Calculated properties

When Ba2ZnWO6 (Fm-3m) (+2.4% biaxial strain in the (110) plane) is calculated with DD-RSH-CAM, the calculated band gap is 5.52 eV. We ran HSE06 hybrid DFT on Bi2Sb4O8Te (P-1) and found that its calculated band gap is 2.29 eV. We ran HSE06 hybrid DFT on ordered Sc0.5Al0.5YN2 (P2/m, No. 10) and found that its calculated band gap is 1.25 eV. When Y2OS2 (Ibam, No. 72) is calculated with HSE06 hybrid DFT, the calculated band gap is 1.75 eV. We ran DFT (PBEsol) on Rb2NaLuF6 (I4/m) and found that its calculated band gap is 5.73 eV. We ran HSE06 hybrid DFT on strontium dicarbide-I ((001)-plane biaxial strain: -4.5%) and found that its calculated band gap is 2.60 eV. When IrRhIn2 (Fm-3m, No. 225) is calculated with M06-SX, the calculated band gap is 0.00 eV. When NbRu2Zn (Fm-3m, No. 225) (external pressure of 10 GPa) is calculated with r2SCAN meta-GGA, the calculated band gap is 0.00 eV. We ran revM11 on PtZnF6 (R-3) (on the lattice of PtHgF6) and found that its calculated band gap is 10.04 eV. Measurements on SnS2 (P-3m1) find a band gap of 2.1 eV (n-type). When 2H-tin(IV) sulfide is calculated with HSE06+D3(BJ), the calculated band gap is 2.34 eV. When KNa2Sb (Fm-3m) is measured, the band gap is 1.0 eV. We ran HSE06@PBE on KNa2Sb (Fm-3m, No. 225) and found that its calculated band gap is 1.45 eV. We ran HSE06 hybrid DFT on BaPt2As (I-42d) and found that its calculated band gap is 0.00 eV. We ran HSE12s+SOC on SrAuCuSi2 (I-4m2, No. 119) and found that its calculated band gap is 0.00 eV. In experiments on Ba2IrO4 (I4/mmm), the band gap is 0.11 eV (film, 295 K, optical absorption edge). We ran HSE06 hybrid DFT on Ba2IrO4 (I4/mmm) (+1% biaxial strain in the (110) plane) and found that its calculated band gap is 0.00 eV. We ran r²SCAN+SOC on Mg2LaYSc2Pt4 (C222) and found that its calculated band gap is 0.00 eV. When LuZr3N4 (Cmmm, No. 65) is calculated with WC, the calculated band gap is 0.00 eV. When Mg3BeN2O (P4/mmm) is calculated with SCAN, the calculated band gap is 1.80 eV. When Ba4GeS5 (I4, No. 79) is calculated with DSH, the calculated band gap is 3.38 eV. In the lab, unstrained LaSeF (P4/nmm) shows a band gap of 2.3 eV (powder, diffuse reflectance). When lanthanum fluoroselenide (R-3m, No. 166) (constrained to the LaSF lattice) is calculated with WC, the calculated band gap is 2.39 eV. When CaLaIn4 (Imm2, No. 44) (uniaxial [100] strain of -3%) is calculated with HSE06 hybrid DFT, the calculated band gap is 0.00 eV. When V3S3SeTe2 (Cm) (on the lattice of Mo3S3SeTe2) is calculated with HISS (remark: doubtful: the step to a band edge, which was taken from another method's bands, may not hold here), the calculated band gap is 0.42 eV. We ran r2SCAN meta-GGA on Mg2ZnGa5 (Cmmm, No. 65) and found that its calculated band gap is 0.00 eV. We ran rev-vdW-DF2 on Lu2YBiO6 (R3) and found that its calculated band gap is 3.21 eV. When KAg2PSe4 (I-42m, No. 121) (constrained to the KAg2PS4 lattice) is calculated with HSE06 hybrid DFT, the calculated band gap is 1.84 eV.